First-principles data

At the HSE06+D3(BJ) level, a Sb substitutional on Te (SbTe) (next to 3 W) in Mo1 Se2 Te2 W1 in Pmm2, #25 (1/8 substitution) shows a calculated widest band gap in the vicinity of the Fermi level of 0.778 eV and a calculated E_gap (HOMO-LUMO) of 0.000 eV. At the CAM-B3LYP level, an Ag substitutional on Pt (AgPt) in N2 O2 Pt1 in R-3m, #166 (1/7 substitution) shows a calculated widest band gap in the vicinity of the Fermi level of 2.252 eV, a calculated E_gap (HOMO-LUMO) of 0.000 eV, a total spin moment per cell of 3 μB and a maximum site-projected spin moment of 0.796 μB. As measured, undoped CeO2 (Fm-3m) has a band gap of 3.2 eV (approximate value). At the HSEsol level, a W substitutional on Ce (WCe) in ceria (CeO2) in Fm-3m, #225 (1/16 substitution) shows a calculated widest band gap in the vicinity of the Fermi level of 2.704 eV, a calculated E_gap (HOMO-LUMO) of 0.487 eV, a total spin moment per cell of 2 μB and a maximum site-projected spin moment of 1.312 μB. According to DD-RSH-CAM, Ge4 Hf1 O8 Sn1 in P2/m, #10 has a calculated widest band gap in the vicinity of the Fermi level of 3.038 eV and a calculated E_gap (HOMO-LUMO) of 3.038 eV. According to DFT-HSE06, a neutral Pb vacancy defect (VPb) (site 1 of 5) in Pb5 S3 Se1 Te1 in Imm2, #44 (30-atom supercell) has a calculated widest band gap in the vicinity of the Fermi level of 0.850 eV and a calculated E_gap (HOMO-LUMO) of 0.000 eV. According to DD-r²SCANH, Al2PAs in C2 has a calculated widest band gap in the vicinity of the Fermi level of 2.257 eV and a calculated E_gap (HOMO-LUMO) of 2.257 eV. According to DFT-PBEsol, Ag1 At1 in F-43m, #216 has a calculated widest band gap in the vicinity of the Fermi level of 0.289 eV and a calculated E_gap (HOMO-LUMO) of 0.289 eV. At the SCAN+rVV10 level, Ga1 In3 S2 Se2 in P3m1, #156 shows a calculated widest band gap in the vicinity of the Fermi level of 0.870 eV and a calculated E_gap (HOMO-LUMO) of 0.870 eV. According to DD-r²SCANH, As1 Ga1 In7 P7 in Pm, #6 has a calculated widest band gap in the vicinity of the Fermi level of 1.397 eV and a calculated E_gap (HOMO-LUMO) of 1.397 eV. According to DFT-HSE06, an I substitutional on Te (ITe) in Hg1 Mg3 Te4 in P-43m, #215 (1/16 substitution) has a calculated widest band gap in the vicinity of the Fermi level of 1.825 eV and a calculated E_gap (HOMO-LUMO) of 0.000 eV. At the DFT-HSE06 level, a neutral Si vacancy defect (VSi) in Al1 N3 Si1 Sr1 in P21, #4 (48-atom supercell) shows a calculated widest band gap in the vicinity of the Fermi level of 2.140 eV, a calculated E_gap (HOMO-LUMO) of 0.675 eV, a total spin moment per cell of 4 μB and a maximum site-projected spin moment of 0.554 μB. At the r²SCANh level, a Bi substitutional on Zr (BiZr) in O6 Pb1 Sr2 Zr1 in P21/c, #14 (1/4 substitution) (remark: doubtful: the cell isn't fully relaxed) shows a calculated widest band gap in the vicinity of the Fermi level of 1.635 eV, a calculated E_gap (HOMO-LUMO) of 0.535 eV, a total spin moment per cell of 1 μB and a maximum site-projected spin moment of 0.148 μB. According to rev-vdW-DF2, F2 O6 P2 Te1 in P-3, #147 has a calculated widest band gap in the vicinity of the Fermi level of 3.771 eV and a calculated E_gap (HOMO-LUMO) of 3.771 eV. In experiments on undoped AgGaSe2 (chalcopyrite, I-42d), the band gap is 1.8 eV (298 K, direct). According to TASK, a Te substitutional on Ga (TeGa) in chalcopyrite AgGaSe2 (25% Te doping) has a calculated widest band gap in the vicinity of the Fermi level of 0.420 eV and a calculated E_gap (HOMO-LUMO) of 0.420 eV. According to DD-r²SCANH, a S substitutional on Se (SSe) in Cd1 Mg2 Se4 Zn1 in I-42m, #121 (1/16 substitution) has a calculated widest band gap in the vicinity of the Fermi level of 3.350 eV and a calculated E_gap (HOMO-LUMO) of 3.350 eV. At the DFT-HSE06 level, an As substitutional on Po (AsPo) (6-fold site) in Po3 Ra1 in P4/mbm, #127 (1/24 substitution) shows a calculated widest band gap in the vicinity of the Fermi level of 0.621 eV and a maximum site-projected spin moment of 0.358 μB. According to DD-r²SCANH, Cd6Zn2SSe7 in P3m1 has a calculated widest band gap in the vicinity of the Fermi level of 2.033 eV and a calculated E_gap (HOMO-LUMO) of 2.033 eV. Experiment gives undoped Cr1 Nb1 O6 Sr2 (Fm-3m) a band gap of 2.36 eV (diffuse reflectance). At the DD-RSH-CAM level, a S substitutional on O (SO) (5-fold site) in Cr1 Nb1 O6 Sr2 in C2/m, #12 (1/18 substitution) (remark: not the ground state) shows a calculated widest band gap in the vicinity of the Fermi level of 4.071 eV, a calculated E_gap (HOMO-LUMO) of 4.071 eV, a total spin moment per cell of 9 μB and a maximum site-projected spin moment of 2.646 μB. At the SCAN level, Be2 S1 Se1 in P-4m2, #115 shows a calculated widest band gap in the vicinity of the Fermi level of 2.963 eV and a calculated E_gap (HOMO-LUMO) of 2.963 eV. According to HSEsol, Ba3 O5 Si1 in I4/mcm, #140 has a calculated widest band gap in the vicinity of the Fermi level of 4.893 eV and a calculated E_gap (HOMO-LUMO) of 4.893 eV. At the SOGGA11 level, Al3 As3 In2 Sb2 in Imm2, #44 shows a calculated widest band gap in the vicinity of the Fermi level of 0.323 eV and a calculated E_gap (HOMO-LUMO) of 0.323 eV. Experiment gives Br2 Mn1 (P-3m1) a band gap of 5.1 eV (film, 2 layers, 1.7 K, scanning tunnelling spectroscopy). According to rev-vdW-DF2, Br2 Mn1 in P63mc, #186 has a calculated widest band gap in the vicinity of the Fermi level of 1.256 eV and a calculated E_gap (HOMO-LUMO) of 1.256 eV. At the TASK level, a P substitutional on As (PAs) (site 1 of 6) in Al4 As6 Ga1 In1 in P3m1, #156 (1/24 substitution) shows a calculated widest band gap in the vicinity of the Fermi level of 1.549 eV and a calculated E_gap (HOMO-LUMO) of 1.549 eV. At the DFT-HSE06 level, a neutral S vacancy (site 1 of 2) in a sheet of Sb2SSeTe (20-atom cell) shows a calculated widest band gap in the vicinity of the Fermi level of 0.820 eV and a calculated E_gap (HOMO-LUMO) of 0.254 eV.